Computed values

## P (space group P2/m), +0.5% [010] uniaxial strain
HSE06+D3(BJ) results
wavenumber of the lowest-lying optical phonon at the Brillouin zone centre (negative if imaginary): 146.1 cm^-1

## hcp Rh, pressure: 12 GPa
r²SCAN results
bulk resistivity × MFP, c direction: 2.622 10⁻¹⁶ Ω m²

## HfN (space group P6_3/mmc)
r²SCAN results
mean density of states in a window of roughly ±0.4 eV centred on EF: 0.236 states/eV per atom
directionally averaged bare plasma frequency: 5.417 eV
ħω_p,ab: 3.758 eV
ωp ∥ c: 7.732 eV
orientation-averaged ρλ product: 12.86 10⁻¹⁶ Ω m²
resistivity–mean free path product in the basal plane: 28.39 10⁻¹⁶ Ω m²
lab value: HfN (Fm-3m): plasma energy = 7.3 eV (film, 295 K, Drude-Lorentz fit to published optical spectra), plasma energy = 8.01 eV (film, 295 K, Drude-Lorentz fit to published optical spectra), plasma energy = 8.09 eV (film, 295 K, Drude-Lorentz fit to published optical spectra)

## CdIn2GeSbAs3 (space group Cm), +0.75% [010] uniaxial strain
r²SCAN results
volume per atom: 28.5 Å³/atom

## Al2Ga2Sb3P (space group Cmm2)
r²SCAN results
formation enthalpy: -0.29 eV/atom

## CsC2N2Br (space group R-3m)
r²SCAN results
electron effective mass m*: 0.98 m₀

## RbCdCl2Br (space group P4/mmm)
HSE06 results
maximum zone-centre phonon frequency ω_max of the modelled cell: 261.8 cm^-1

## InAlPBi (space group P222_1)
LAK results
remark: doubtful: it includes the strain energy of another functional's geometry
formation enthalpy: -0.18 eV/atom

## Ca2BiInS5 (space group Cmc21)
HSE06 results
remark: without LO-TO splitting
highest optical phonon frequency at Γ: 379 cm^-1

## GaAl2B2P5 (space group R3m), cell parameters taken from GaAl2B2As5
PET-OMat-S (machine-learned potential) results
remark: without LO-TO splitting
highest optical phonon frequency at Γ: 679 cm^-1

## Hf3NbCN2 (space group I4mm)
r²SCAN results
volume per atom: 13.2 Å³/atom

## Be2CdZnSe4 (space group P3m1)
PBEsol results
electron effective mass m*: 0.15 m₀